According to PBEsol, In$_{5}$Sb$_{3}$Te$_{3}$ in Pmm2 has a highest Γ-point phonon frequency of the simulation cell of 183.1 cm^-1.
At the DD-RSH-CAM level, SrO2 in C2/c (at 2.5 GPa) shows a calculated VBM–CBM gap of 7.49 eV.
At the OFR2 level, BaCdPt$_{2}$In in F222 shows a density of states within about 0.2 eV of the Fermi energy of 0.464 states/eV per atom.
In experiments on HfS2 (P-3m1), the band gap is 2.0 eV (indirect). At the HSE06+D3(BJ) level, 1T-HfS$_{2}$ in P-3m1 shows a calculated VBM–CBM gap of 1.85 eV.
According to PBEsol+SOC, MnFePtGa in F-43m has a density of states within about 0.2 eV of the Fermi energy of 0.686 states/eV per atom, a largest single-site spin moment (m$_{max}$) of 2.957 μB and a largest magnitude of the atomic orbital moment μ$_{L}$ of 0.045 μB.
According to PET-OMat-S (machine-learned potential), Sr$_{3}$Co$_{2}$O$_{6}$ in I4/mmm has a lowest optical phonon frequency at Γ (imaginary shown as negative) of 77.69 cm^-1.
According to vdW-DF2, InGa$_{3}$P$_{2}$As$_{2}$ in P3m1 (1 GPa) has a volume per atom of 25.2 Å³/atom.
According to PBEsol, Mg$_{2}$Cd$_{3}$ZnTe$_{6}$ in C222 has a bulk elastic modulus of 41 GPa.
At the HSE06 level, Ag$_{4}$S$_{3}$O$_{3}$ in P1 shows a calculated VBM–CBM gap of 0.88 eV.
According to HSE06, Sc$_{2}$ZnSnO$_{6}$ in R3 has a calculated VBM–CBM gap of 4.85 eV.
When Ba3V2O8 (rhombohedral, R-3m) at ambient pressure is measured, the optical gap is 4.0 eV (fundamental absorption boundary, optical absorption). According to HSE06, Ba3V2O8 in R-3m (at 12 GPa) has a calculated min. direct gap of 5.716 eV.
Experimentally, unstrained CaWO4 (I41/a) has a volume of 13.03 Å³/atom (diffraction). According to PET-MAD-S 1.6 (machine-learned potential), scheelite-type CaWO$_{4}$ (ε$_{biax}$ = +1.5% in the (001) plane) has a volume per atom of 13.3 Å³/atom.
At the HSE06 level, Cd$_{3}$SnSe$_{4}$ in I-42m (cell parameters taken from Cd$_{3}$ZnSe$_{4}$) shows a lowest optical phonon frequency at Γ (imaginary shown as negative) of -41.73 cm^-1.
At the r2SCAN level, Ni2Cu2Ge in P-3m1 shows a volumetric mass density of 8.246 g/cc, a mean NN distance of 2.366 angstrom, a cell parameter a of 3.895 angstrom, a cell parameter along the c axis of 4.861 angstrom and an average of the 8 shortest interatomic distances from the Cu site of 2.520 angstrom.
According to r2SCAN+rVV10, NbReMo2Se8 in Pmm2 has a lowest optical phonon frequency at Γ (imaginary shown as negative) of 26.48 cm^-1.
According to r2SCAN+D3(BJ), PdPtS$_{4}$Cl$_{4}$ in P-1 (remark: doubtful: the gap is so narrow that the bands may be crossed or inverted) has a calculated VBM–CBM gap of 0.07 eV.